According to an optimally tuned hybrid (PBE-based), Cs2PtAs2 (Cmcm) has a tuned fraction of short-range exact exchange of 20.0 % and a spread of the Wannier function used for tuning of 2.05 Å². According to DFT (r2SCAN), α-FeSO4 has a cell volume per atom of 12 Å3/atom. When FeSO4 (Pnma) is measured, the volume is 11.81 Å³/atom (293 K, diffraction). At the the free ion's multiplets level, Eu(PF6)Cl (R3m) shows a μ_eff (free f ion, 300 K) of 7.9 μ_B. At the DFT (r2SCAN) level, Ag7Cr2F9 (P3) shows a maximum local magnetic moment of 2.35 μ_B, a saturation magnetisation μ_0M_s of 0.00 T, a magnitude of the spin polarization at the Fermi level of 0.0 % and a min(E_non-FM) − E_FM of -19 meV per magnetic atom. At the DFT (r2SCAN) level, NaCrVF6 (R3) shows a ρ_calc of 3.47 g cm⁻³, an energy relative to the most stable decomposition products of 19 meV/atom and an E_coh per atom of 4.68 eV/atom. According to DFT (r2SCAN), TmRuGa3 (Pm-3m) (remark: 4f moments left out) has a magnetic moment of 0.0 μB/atom. At the hybrid DFT (HSE06) level, RbTa(PO4)2 (R-3) shows a theoretical E_g (direct) of 5.51 eV. At the DFT (r2SCAN) level, K2NaOsO6 (Imm2) shows a cell volume per atom of 14 Å3/atom. According to DFT (r2SCAN), CrThN3 (P4mm) has a formation enthalpy of -1.1 eV/atom. According to a learned potential, which relaxed it where DFT didn't, Sr2ReO5 (C2/m) has a V (MLIP-relaxed) of 14.62 Å3/atom, a formation energy after relaxation with a machine-learned potential only of -2.523 eV/atom and an energy relative to competing phases after MLIP-only relaxation of 59 meV/atom. According to DFT (r2SCAN), KLaSe2 (P4/mmm) (spin polarization neglected) has a bulk elastic modulus of 40 GPa. According to hybrid DFT (HSE06), CaCrO2 (P4/mmm) has a maximum local magnetic moment of 2.78 μ_B, a saturation magnetisation μ_0M_s of 0.00 T and a min(E_non-FM) − E_FM of -357 meV per magnetic atom. According to DFT-PBE, Cs3NiBr5 (I4/mcm) has a ρ_calc of 3.78 g cm⁻³, an energy relative to the most stable decomposition products of 31 meV/atom and an E_coh per atom of 2.85 eV/atom. According to r2SCAN+rVV10, Li2EuIn2Ge2 (R-3m) has a formation enthalpy of -0.5 eV/atom. According to DFT (r2SCAN), YFeC (P4/mmm) has a formation enthalpy of -0.3 eV/atom. At the DFT (r2SCAN) level, Fe5Zn2P (I4/mcm) shows a magnetic moment of 1.6 μB/atom. At the r2SCAN+U level, NiFe2O4 (Pmma) shows a cell volume per atom of 11 Å3/atom. According to DFT (r2SCAN), ZrNi2Cu (Pmmn) has a magnetic moment of 0.0 μB/atom. At the r2SCAN+rVV10 level, Cs2ReCl2F4 (C2/m) shows a maximum local magnetic moment of 1.43 μ_B, a saturation magnetisation μ_0M_s of 0.00 T and a min(E_non-FM) − E_FM of -1 meV per magnetic atom. At the DFT (r2SCAN) level, Na2CdIrO4 (P2/m) shows a maximum local magnetic moment of 0.44 μ_B, a saturation magnetisation μ_0M_s of 0.12 T and a min(E_non-FM) − E_FM of 71 meV per magnetic atom. At the DFT (r2SCAN) level, Co3Si (P63/mmc) shows a ρ_calc of 8.03 g cm⁻³, an energy relative to the most stable decomposition products of 96 meV/atom, an E_coh per atom of 4.86 eV/atom and a DOS at the Fermi level of 0.57 per eV per atom. According to DFT-PBE, Fe4Co3Al (R-3m) has a maximum local magnetic moment of 2.69 μ_B, a saturation magnetisation μ_0M_s of 1.75 T, a magnitude of the spin polarization at the Fermi level of 14 % and a min(E_non-FM) − E_FM of 144 meV per magnetic atom. According to DFT-PBE, Sc5Ti3C2 (P-3m1) has a ρ_calc of 3.62 g cm⁻³, an energy relative to the most stable decomposition products of 38 meV/atom, an E_coh per atom of 5.56 eV/atom and a DOS at the Fermi level of 0.99 per eV per atom. According to DFT (r2SCAN), ScCuGe (P6_3mc) has a cell volume per atom of 16 Å3/atom. According to r2SCAN+U, NiFeAlO4 (Imma) has a magnetic moment of 1.0 μB/atom. As measured, NiFeAlO4 (spinel, Fd-3m) has a saturation moment per atom of 0.06 μB (quenched, at absolute zero). According to DFT-PBE, Cs5GdO3Te (Cm) has a theoretical energy gap of 1.6 eV. According to DFT (r2SCAN), LaZnNTe (Pna2_1) has a formation enthalpy of -1.1 eV/atom. At the DFT-PBE level, TbMg8 (P-3m1) (spin polarization neglected) shows a bulk elastic modulus of 35 GPa. According to derived from G0W0 with the Bethe-Salpeter equation (from r2SCAN), Ca2PCl (R-3m) has a theoretical abs(E_g,opt − 4.4 eV) of 1.85 eV. At the r2SCAN+U level, K2NiF5 (Pbam) shows a cell volume per atom of 15 Å3/atom. According to DFT (r2SCAN), TiB2 (I41/amd) has a modulus of rigidity (G) of 275.8 GPa and a Young modulus of 616 GPa. Experiment gives TiB2 (P6/mmm) a shear modulus of 264.3 GPa and a Young's modulus of 550 GPa (ceramic, hot-pressed). According to DD-r2SCANH, colquiriite LiCaAlF6 has an excess of the smallest direct bandgap over the fundamental bandgap at the DD-r2SCANH level of 0.05 eV.